[DFT (PBEsol)] La2PtCuC in P4/mmm: theoretical band gap Eg = 0.00 eV
[DFT (LDA)] GaIn₃As₂BiSb in Cm, monoclinic: theoretical band gap Eg = 0.00 eV
[DFT (PBEsol)] lithium calcium nitride (Li₄CaN₂) in R-3m, rhombohedral: theoretical band gap Eg = 0.00 eV
[hybrid DFT (HSE06)] PtSnO in P3m1: theoretical band gap Eg = 0.00 eV
[DD-RSH-CAM] ordered K₀.₅Na₀.₅Mg₀.₂₅Zn₀.₇₅P in Fmm2, orthorhombic, +3% strain applied along the [100] axis: theoretical band gap Eg = 1.77 eV
[hybrid DFT (HSE06)] ordered ZnS₀.₂Se₀.₈ in R3m, rhombohedral, (11-20) in-plane biaxial strain of -2.4%: theoretical band gap Eg = 2.55 eV [observed: ZnS0.2Se0.8 (P63mc): band gap = 2.84 eV (nanostructure, UV-vis absorption edge)]
[hybrid DFT (HSE06)] PdCu₂ intermetallic in C2/m, monoclinic, at p = 8 GPa: theoretical band gap Eg = 0.00 eV
[HISS] Ba₂Pd₃ intermetallic in Immm, orthorhombic: theoretical band gap Eg = 0.00 eV
[AM05] vanadium molybdenum fluoride (VMoF₆) in R-3, rhombohedral, +2.25% strain applied along the [11-20] axis: theoretical band gap Eg = 0.00 eV
[MN15] β-beryllia, -2% strain applied along the [110] axis: theoretical band gap Eg = 10.76 eV [observed: unstrained BeO (wurtzite, P63mc): band gap = 10.6 eV]
[vdW-DF-cx] Ti2SSe2Te in P3m1: theoretical band gap Eg = 0.00 eV
[hybrid DFT (HSE06)] hexagonal chromium disilicide: theoretical band gap Eg = 1.23 eV [observed: band gap = 0.35 eV]
[LAK] PbN₃Cl in P2₁/m, monoclinic: theoretical band gap Eg = 3.40 eV
[hybrid DFT (HSE06)] Ca2NiRh in Immm: theoretical band gap Eg = 0.00 eV
[hybrid DFT (HSE06)] ordered CuGa₀.₅Al₀.₅S₂ in I-4, tetragonal: theoretical band gap Eg = 2.63 eV
[DD-r²SCANH] gallium aluminum phosphide (Ga₂Al₅P₇) in Imm2, orthorhombic: theoretical band gap Eg = 2.44 eV